When AlN (F-43m) is measured, the highest zone-centre phonon is 646 cm⁻¹ (film, infrared spectroscopic ellipsometry). Within DFT (PBEsol), wurtzite AlN [P6_3mc, no. 186] (+1% strain applied along the [1-100] axis) (remark: without LO-TO splitting) is found to have a highest optical phonon frequency at Γ of 712 cm^-1.
Within MACE-MPA-0 (machine-learned potential), Cd3S2Se [I-4m2, no. 119] (remark: without LO-TO splitting) is found to have a highest optical phonon frequency at Γ of 258 cm^-1.
A sheet of Sc2Te3 (+2% uniaxial strain along a shortest lattice vector) was studied in DFT (r2SCAN) (remark: without LO-TO splitting), where its highest optical phonon frequency at Γ equals 248 cm^-1.
A sheet of MgI2 was studied in MACE-MPA-0 (machine-learned potential) (remark: without LO-TO splitting), where its highest optical phonon frequency at Γ equals 295 cm^-1.
Within SevenNet-l3i5 (machine-learned potential), AlO3Sc [R3, no. 146] (remark: without LO-TO splitting) is found to have a highest optical phonon frequency at Γ of 677 cm^-1.
hcp Ag [P6_3/mmc, no. 194] (+1.2% equibiaxial strain in (10-10)) was studied in optB88-vdW (remark: without LO-TO splitting), where its highest optical phonon frequency at Γ equals 175 cm^-1.
B2 AlCo [Pm-3m, no. 221] (under 3 GPa) was studied in PET-OMAD-S (machine-learned potential) (remark: without LO-TO splitting), where its highest optical phonon frequency at Γ equals 346 cm^-1.
Ca2HN [P-3m1, no. 164] was studied in DFT (PBE) (remark: without LO-TO splitting), where its highest optical phonon frequency at Γ equals 738 cm^-1.
ordered ZnS0.5Se0.5 [P3m1, no. 156] (-2.25% strain applied along the [0001] axis) was studied in DFT (PBEsol) (remark: without LO-TO splitting), where its highest optical phonon frequency at Γ equals 313 cm^-1.
Within PET-MAD-S 1.6 (machine-learned potential), F6GeNaTl [F-43m, no. 216] (remark: without LO-TO splitting) is found to have a highest optical phonon frequency at Γ of 602 cm^-1.
CsNaTe [P4/nmm, no. 129] (at the lattice parameters of CsNaSe) was studied in DFT (PBE) (remark: without LO-TO splitting), where its highest optical phonon frequency at Γ equals 201 cm^-1.
CdHgPCl [Pmm2] (+2.4% biaxial strain in the (010) plane, other dimensions held) was studied in DFT (PBE) (remark: without LO-TO splitting), where its highest optical phonon frequency at Γ equals 359 cm^-1.